Within PBEsol, Hf2ZrB6 (R-3m) is found to have a volume of 9.9 Å³ per atom. Within PBEsol on HSE06 bands + SOC, zinc-blende BP (F-43m) (+1% uniaxial strain along [111]) is found to have an electron mobility at 300 K (mean over directions) of 1272 cm²/(V s), an electron mobility at 300 K (along the stress) of 1393 cm²/(V s), an electron mobility at 300 K (across the stress, on average) of 1212 cm²/(V s), a hole mobility at 300 K (mean over directions) of 1449 cm²/(V s), a hole mobility at 300 K (along the stress) of 703.1 cm²/(V s) and a hole mobility at 300 K (across the stress, on average) of 1821 cm²/(V s). When unstrained BP (F-43m) is measured, the hole mobility is 500 cm²/(V s) (300 K, drift mobility, purest material). When unstrained BP (zincblende, F-43m) is measured, the electron mobility is 120 cm²/(V s) (300 K, drift mobility). Within PBEsol, MgGeN2 (R3m) (+0.75% biaxial strain in the (0001) plane) is found to have a shear modulus (Hill average) of 69.10 GPa, a Young's modulus (Hill average) of 176.4 GPa, an elastic constant C11 of 247.3 GPa, an elastic constant C12 of 86.53 GPa and an elastic constant C13 of 56.43 GPa. hexagonal lanthanum oxide (P-3m1) (uniaxial strain ε = -1.2% along [0001]) was studied in WC, where its mean electron mass equals 1.28 electron masses. Within MACE-MPA-0 (machine-learned potential), wurtzite GaN (P63mc) (at 3 GPa) is found to have a volume of 11.5 Å³ per atom. Experimentally, GaN (P63mc) at ambient pressure has a volume of 11.52 Å³/atom (diffraction). cubic CdTi3N (Pm-3m) was studied in PBE, where its computed band gap equals 0.00 eV. Within LDA+SOC, AlB2-type vanadium diboride is found to have a density of states within about 0.2 eV of the Fermi level of 0.397 states/eV per atom and a mean Fermi velocity of 4.990 10⁵ m/s. Within PBEsol, trigonal GeSi3 (P3m1) is found to have a lattice constant a of 3.863 Å, a lattice constant c of 6.383 Å, a density of 3.159 g/cm³ and a mean distance to the nearest neighbour of 2.367 Å. Within PBEsol, rhombohedral TlNaO2 (R-3m) is found to have a lattice constant a of 3.367 Å, a lattice constant c of 16.49 Å, a density of 7.979 g/cm³ and a mean distance to the nearest neighbour of 2.344 Å. Experimentally, it has a = 3.35, c = 16.52 Å (α-NaFeO2 type). hcp Zn (P63/mmc) was studied in revPBE, where its computed band gap equals 0.00 eV. In experiments on Zn (P63/mmc), the band gap is 0 eV (a metal, no gap). Within PBEsol, TiSiC2 (P-4m2) (remark: doubtful: the gap is so narrow that the bands may be inverted) is found to have a mean electron mass of 0.44 electron masses. Within PBEsol, rhombohedral InNaSe2 (R-3m) (ε_biax = +3.6% in the (0001) plane) is found to have a lattice constant a of 4.112 Å, a lattice constant c of 20.29 Å, a density of 4.959 g/cm³, a mean distance to the nearest neighbour of 2.861 Å, a shortest distance from In to its first shell of neighbours of 2.802 Å and a longest distance from In to its first shell of neighbours of 2.802 Å. When unstrained InNaSe2 (CsCl2I type, R-3m) is measured, a = 3.972, c = 20.89 Å. Within HSE06@PBE, zinc telluride (ZnTe) (at 4 GPa) is found to have a computed smallest direct gap of 2.583 eV. When ZnTe (F-43m) at ambient pressure is measured, the band gap is 2.26 eV (298 K). P-AlTi3C was studied in r²SCAN, where its density of states within about 0.2 eV of the Fermi level equals 0.565 states/eV per atom. Within PBEsol, D022 vanadium trialuminide (ε = +4.5% along [110], all other strain components zero) is found to have a mean Fermi velocity of 2.029 10⁵ m/s, an energy relative to the unstrained cell of 24.72 meV/atom and a uniaxial stress, positive in tension of 11.39 GPa. Within PBE, cubic Ga2Li (Fm-3m) is found to have a bulk modulus of 35 GPa. Nb2CAs MAX phase was studied in SevenNet-l3i5 (machine-learned potential), where its energy of formation equals -0.66 eV per atom. Heusler SnNi2Lu was studied in PBEsol, where its energy of formation equals -0.54 eV per atom. Within r²SCAN, trigonal GaBP2 (P3m1) is found to have a computed smallest direct gap of 1.240 eV. Within PBE0@PBE, BeWO4 (F-43m) is found to have a computed band gap of 7.15 eV. rhombohedral AlScN2 (R-3m) was studied in WC, where its computed band gap equals 0.70 eV. tetragonal silver indium sulfide was studied in PBEsol, where its volume equals 23.8 Å³ per atom. Experiment gives it a volume of 24.16 Å³/atom (diffraction). rock-salt ZrN (Fm-3m) was studied in PET-OMAD-S (machine-learned potential), where its shear modulus (Hill average) equals 134.1 GPa, its Young's modulus (Hill average) equals 339.1 GPa, its elastic constant C11 equals 530.4 GPa, its elastic constant C12 equals 94.75 GPa, its elastic constant C44 equals 95.86 GPa and its highest zone-centre vibration of the computed cell equals 501.6 cm⁻¹. Measurements on ZrN (Fm-3m) find a shear modulus of 153 GPa (rock salt, average shear modulus), a Young's modulus of 510 GPa (fcc), a C11 of 471 GPa (rock salt), a C12 of 88 GPa (295 K, neutron scattering) and a C44 of 138 GPa (rock salt). Within AM05, tetragonal silica (SiO2) (I41/amd) is found to have a volume of 8.7 Å³ per atom. Experimentally, SiO2 (P3121) has a volume of 12.58 Å³/atom (diffraction). Within PET-OMAD-S (machine-learned potential), gallium antimonide (GaSb) is found to have a Vickers hardness (empirical estimate) of 3.937 GPa, a longitudinal speed of sound in a polycrystal of 3.852 km/s, a transverse speed of sound in a polycrystal of 2.162 km/s and an elastic Debye temperature of 234.5 K. In the lab, it shows a hardness of 450 kgf/mm² (zincblende), a longitudinal speed of sound of 4.3 km/s, a transverse speed of sound of 2.52 km/s and a Debye temperature of 265 K (bulk value). otavite (cadmium carbonate) (at 6 GPa) was studied in PBEsol (remark: without LO-TO splitting), where its top optical phonon equals 1425 cm⁻¹. Experiment gives CdCO3 (R-3c) at ambient pressure a highest zone-centre phonon of 1393 cm⁻¹ (powder, Raman at ambient conditions). Within PET-OMAD-S (machine-learned potential), tetragonal Ge3C (P-4m2) is found to have a lowest optical phonon at the zone centre (negative if imaginary) of 118.3 cm⁻¹. SrSi2 (I41/amd) (on the lattice of LaSi2) was studied in r²SCAN, where its density of states within about 0.2 eV of the Fermi level equals 0.243 states/eV per atom. Heusler TiNi2Ga (Fm-3m) was studied in PBEsol, where its volume equals 12.3 Å³ per atom. In experiments on it, the volume is 12.71 Å³/atom (diffraction). hcp magnesium was studied in r²SCAN, where its volume equals 22.6 Å³ per atom. In experiments on it, the volume is 23.79 Å³/atom (diffraction). Within GFN1-xTB (tight binding), cubic Cu4BrCl3 (P-43m) is found to have a bulk modulus of 57 GPa. Within rev-vdW-DF2, Pb2CdS2Se (P-3m1) is found to have a volume of 25.9 Å³ per atom.